First-principles data

Calculations on orthorhombic CaPbTi2O6 (Pmm2) (at the lattice parameters of SrPbTi2O6) with PBE0 yield a calculated minimum vertical band gap of 5.051 eV.
With HSE06@PBE, we obtain for BaAl2ZrO6 (P4/mmm) a calculated band gap of 3.60 eV.
With PBE+SOC, we obtain for GaAl2Sb3 (P3m1) (+0.8% biaxial strain in the (10-10) plane) a volume of 30.4 A^3/atom.
With r2SCAN, we obtain for tetragonal Hf2N2O (I4/mmm) (remark: doubtful) a harmonic mean of the directional hole effective masses of 0.567 m0.
With PBEsol, we obtain for monoclinic ScAlGa2N4 (Pm) (under +3.6% shear between [001] and [100]) (remark: doubtful) a harmonic mean of the directional hole effective masses of 1.401 m0.
Calculations on cubic CsCaH3 (Pm-3m) ((111) in-plane biaxial strain of -1%) with r²SCAN+D4 yield a minimum optical phonon frequency ω_min at the Γ point (imaginary modes negative) of 116.2 1/cm, a mean high-frequency relative permittivity of 3.265, a zero-frequency electronic refractive index (directional average) of 1.807 and a double refraction (ne − no) of 0.000.
With r2SCAN, we obtain for orthorhombic GdScO3 ([010] axis strained uniaxially by +1.6%) a harmonic mean of the directional hole effective masses of 1.022 m0 and a maximum atom-resolved spin moment of 6.755 μ_B.
Calculations on monoclinic Al3V3N8 (Pm) ((100) in-plane biaxial strain of +1.5%) with HSE06 yield a calculated minimum vertical band gap of 1.583 eV.
Calculations on cubic KLaSn2O6 (Fm-3m) with r2SCAN yield a mass density of 6.387 g cm⁻³, a mean nearest-neighbor separation of 2.193 Å, a cell parameter a of 8.102 Å and a minimum Sn–neighbor distance d_min of 2.026 Å.
Calculations on monoclinic TaNbAsP (Cm) ([010] axis strained uniaxially by +1.2%) with SevenNet-l3i5 (machine-learned potential) yield a strain-induced change in total energy of 1.424 meV atom⁻¹ and a uniaxial stress (tension positive) of 2.244 GPa.
With SevenNet-l3i5 (machine-learned potential), we obtain for tetragonal Ge2ZrSiO6 (P4/mmm) a volume of 12.1 A^3/atom.
With HSEsol, we obtain for pyrite-type RuS2 (Pa-3) a calculated minimum vertical band gap of 1.930 eV. In the lab, it shows a smallest direct gap of 1.85 eV.
Calculations on a 2D form of PtS2 (at the lattice parameters of PtSe2) with AM05 yield an EA of 4.70 eV.
With r2SCAN, we obtain for tetragonal Sr2MgWSe6 (I4/m) (remark: doubtful) a DOS near EF (about ±0.2 eV) of 0.230 states/eV per atom.
With PBE, we obtain for Pt5Pd2NiSi8 (Pm) a volume of 14.9 A^3/atom.
With PET-OMAD-S (machine-learned potential), we obtain for Be3In (P-6m2) a volume of 13.1 A^3/atom.
Calculations on rock-salt SiC with PET-MAD-S 1.6 (machine-learned potential) (remark: doubtful: it includes the strain energy of another functional's geometry) yield an energy relative to the R3m phase of -72.15 meV atom⁻¹.
With PBEsol, we obtain for InN (remark: doubtful) a shear modulus (VRH average) of 52.95 GPa, an E_VRH of 140.6 GPa, an elastic stiffness constant C11 of 213.5 GPa, an elastic stiffness constant C12 of 109.2 GPa, an elastic stiffness constant C13 of 89.36 GPa and an elastic stiffness constant C33 of 223.5 GPa. Experiment gives InN (P63mc) a C12 of 104 GPa (298 K). Experiment gives InN (P63mc) a C11 of 225 GPa (film, grazing-incidence inelastic x-ray scattering), a C13 of 108 GPa (film, grazing-incidence inelastic x-ray scattering) and a C33 of 265 GPa (film, grazing-incidence inelastic x-ray scattering).
Calculations on trigonal InAlPAs (P3m1) with GW (G0W0 from PBE) yield a calculated minimum vertical band gap of 1.336 eV.
Calculations on beta-GaSe (P63/mmc) (-2.25% biaxial strain in the (0001) plane, other dimensions held) with PET-MAD-S 1.6+D3(BJ) (machine-learned potential) yield a strain-induced change in total energy of 10.37 meV atom⁻¹ and a mean in-plane stress σ∥ (positive = tensile) of -3.203 GPa.
Calculations on rutile-type ZrO2 (P42/mnm) with PET-MAD-S 1.6 (machine-learned potential) (remark: without LO-TO splitting) yield a highest Γ-point phonon frequency of 774 1/cm. Measurements on ZrO2 (monoclinic, P21/c) find a highest zone-centre phonon of 753 cm⁻¹ (powder, Raman spectroscopy).
With MACE-MPA-0 (machine-learned potential), we obtain for monoclinic HfSnO4 (Cm) a volume of 14.6 A^3/atom.
With SevenNet-l3i5 (machine-learned potential), we obtain for trigonal SnSi11 (P3m1) an elastic stiffness constant C44 of 31.36 GPa.
With PBE, we obtain for a 2D form of Sc2SeTe2 an IP of 5.08 eV.
Calculations on rhombohedral Li2Cd2NAs (R3m) (at a pressure of 10 GPa) with PBE yield a DOS near EF (about ±0.2 eV) of 0.091 states/eV per atom.
With PBEsol, we obtain for CsNbF6 (R-3) (remark: without LO-TO splitting) a highest Γ-point phonon frequency of 656 1/cm.
Calculations on monoclinic Pb3ZrTi2O9 (Cm) with MACE-MPA-0+D3(BJ) (machine-learned potential) yield a minimum optical phonon frequency ω_min at the Γ point (imaginary modes negative) of 37.63 1/cm.
With PBE, we obtain for orthorhombic VMnB (Fmmm) (at the lattice parameters of NbMnB) a total magnetic moment per atom of 0.32 μB/atom.
Calculations on Ca2TiSiO6 (Fm-3m) with r²SCAN+D3(BJ) yield an electron band mass of 1.08 m0.
Calculations on rhombohedral Cd3Al2O6 (R3m) with PBEsol (remark: doubtful) yield a DOS near EF (about ±0.4 eV) of 0.051 states/eV per atom.
With Stillinger-Weber (force field), we obtain for monoclinic CdZn3S3Se (Cm) ((001) in-plane biaxial strain of -0.8%) a strain-induced change in total energy of 1.162 meV atom⁻¹ and a mean in-plane stress σ∥ (positive = tensile) of -1.085 GPa.
With PET-OMat-S (machine-learned potential), we obtain for WO3 (Pbca) (+2% uniaxial strain along [001]) (remark: doubtful) a volume of 14.5 A^3/atom. Experimentally, unstrained WO3 (P21/c) has a volume of 13.22 Å³/atom (diffraction).